Simulation summary

When scheelite zirconium orthogermanate is calculated with HSE06+D3, the computed lowest direct bandgap is 6.07 eV.
We ran r²SCAN+rVV10 on tetragonal dimolybdenum nitride (Mo₂N) (I4₁/amd) and found that its single-crystal elastic constant C33 is 434 GPa, its single-crystal elastic constant C44 is 48.0 GPa and its single-crystal elastic constant C66 is 165 GPa.
We ran RPBE on orthorhombic RbCuZrS₃ (Cmcm) and found that its ΔHf is -1.2 eV/atom.
We ran B3LYP on tetragonal hafnium germanate (HfGeO₄) (I4₁/a) and found that its computed lowest direct bandgap is 6.47 eV.
We ran HSEsol on rhombohedral thallium bismuth ditelluride (TlBiTe₂) (R3̄m) and found that its computed bandgap is 0.6 eV.
We ran revPBE+D3 on half-Heusler ZrCoSb (F4̄3m) and found that its average volume per atom is 18 Å³/atom.
When orthorhombic lithium gallium sulfide (LiGaS₂) (Pna2₁) is calculated with r2SCAN meta-GGA, the lattice constant a is 6.532 angstrom, the unit-cell parameter b is 7.870 angstrom and the lattice parameter c is 6.244 angstrom. When it is measured, a = 6.513, b = 7.863, c = 6.218 Å (orthorhombic Pna21, single crystal, X-ray diffraction, on the paper's own axes).
When AgAsSe2 (R-3m) is calculated with r²SCAN0, the lattice constant a is 3.870 angstrom and the lattice parameter c is 19.752 angstrom. Experimentally, AgAsSe2 (R-3m) has a = 3.915, c = 20.376 Å (diffraction).
We ran B3LYP on foordite (tin niobate) and found that its ΔHf is -2.6 eV/atom.
When α-Bi2O3 (P21/c) (on the r2SCAN structure) is calculated with r²SCAN0, the computed bandgap is 4.3 eV. Measurements on it find a band gap of 2.8 eV (α, monoclinic).
We ran vdW-DF2 on monoclinic Rb₄Ge(P₂S₆)₂ (C2/c) and found that its computed lowest direct bandgap is 1.65 eV.
When arcanite (sulfate of potash) is calculated with vdW-DF3-opt2, the B0 is 36 GPa.
When rock-salt cadmium(II) oxide is calculated with PET-OMat (a learned potential that was trained on PBE), at its own relaxed structure and not DFT's, the average volume per atom is 14 Å³/atom. When it is measured, the volume is 12.95 Å³/atom (diffraction).
When thenardite (anhydrous sodium sulfate) (on the r2SCAN+D4 structure) is calculated with r2SCAN meta-GGA (remark: of the electrons alone, at long wavelengths), the refractive index n is 1.48 and the n_max − n_min is 0.0147. Experiment gives it a refractive index of 1.476 (thenardite, at 589 nm) and a size of the birefringence of 0.013 (thenardite).
We ran optB86b-vdW on orthorhombic iridium(IV) selenide (IrSe₂) (Pnma) and found that its average volume per atom is 20 Å³/atom. In the lab, it shows a volume of 19.35 Å³/atom (diffraction).
When cubic potassium cadmium cyanide (K₂Cd(CN)₄) (Fd3̄m) is calculated with PBE+D3, the average volume per atom is 24 Å³/atom. Measurements on it find a volume of 24.06 Å³/atom (diffraction).
We ran PBE0 on monoclinic Li₂MoO₃(TeO₃) (P2₁/c) and found that its ΔHf is -1.8 eV/atom.
We ran B3LYP on K2Mo2O7 (P-1) and found that its ε∞ is 2.89.
When 1T-ZrSe2 (P-3m1) is calculated with vdW-DF3-opt2, the average volume per atom is 25 Å³/atom.
When orthorhombic aluminum oxide chloride (AlOCl) (Pmmn) is calculated with BEEF-vdW, the average volume per atom is 16 Å³/atom. In experiments on AlOCl (Pmmn), the volume is 16.71 Å³/atom (diffraction).
We ran RPBE on C15 NbCo2 (Fd-3m) and found that its ΔHf is -0.1 eV/atom. As measured, it has a formation enthalpy of -13.7 kcal/mol (298 K).
When TmPO4 (I41/amd) is calculated with revPBE+D3 (remark: the highest of several in any direction), the Γ-point LO phonon wavenumber is 1161 cm^-1.
When Heusler Mn₂VAl is calculated with r²SCAN+D4, the total magnetic moment per atom is 1.0 Bohr magnetons per atom. When it is measured, the saturation moment per atom is 0.485 μB (L21, 5 K).
We ran revPBE on NbFeSb (F-43m) and found that its modulus of elasticity in shear (isotropic) is 78.2 GPa, its E (polycrystalline average) is 202 GPa, its isotropic Poisson ratio ν is 0.290, its single-crystal elastic constant C11 is 300 GPa, its single-crystal elastic constant C12 is 89.5 GPa and its single-crystal elastic constant C13 is 89.5 GPa.
When Fe2P-type Pd₂Ge is calculated with optB88-vdW, the lattice constant a is 6.760 angstrom and the lattice parameter c is 3.509 angstrom. Measurements on it find a = 6.67 Å (C22).
We ran RPBE on hexagonal Fe₂BP₃O₁₂ (P6₃/m) and found that its average volume per atom is 13 Å³/atom. In the lab, Fe2BP3O12 (P63/m) shows a volume of 11.52 Å³/atom (293 K, diffraction).
When α-germanium monotelluride is calculated with BLYP, the lattice constant a is 4.285 angstrom and the lattice parameter c is 12.873 angstrom. Experimentally, it has a = 4.165, c = 10.67 Å (rhombohedral distorted rocksalt, 309 K, hexagonal setting, neutron powder diffraction).
We ran DFT-LDA on zircon-type YAsO4 (I41/amd) and found that its computed lowest direct bandgap is 4.14 eV.
We ran vdW-DF-cx on Pb2V2O5(SeO3)2 (P-1) and found that its lattice constant a is 6.814 angstrom, its unit-cell parameter b is 7.157 angstrom, its lattice parameter c is 9.801 angstrom, its angle between the b and c axes is 96.66 deg, its crystallographic angle β is 93.11 deg and its unit cell angle ∠(a, b) is 95.43 deg.
We ran r²SCAN+D3 on double perovskite barium nickel tungstate (remark: in its own antiferromagnetic order) and found that its total magnetic moment per atom is 0.0 Bohr magnetons per atom.
When monoclinic Pb₇O₄(BO₃)Br₃ (C2/c) (on the r2SCAN structure) is calculated with G₀W₀@r²SCAN, the computed lowest direct bandgap is 3.36 eV.
When 3R-LaCuO₂ is calculated with revTPSS (remark: without LO-TO splitting), the ω_max(Γ) is 639 cm^-1. Experiment gives LaCuO2 (R-3m) a highest zone-centre phonon of 652 cm⁻¹ (3-layer polytype, powder, Raman).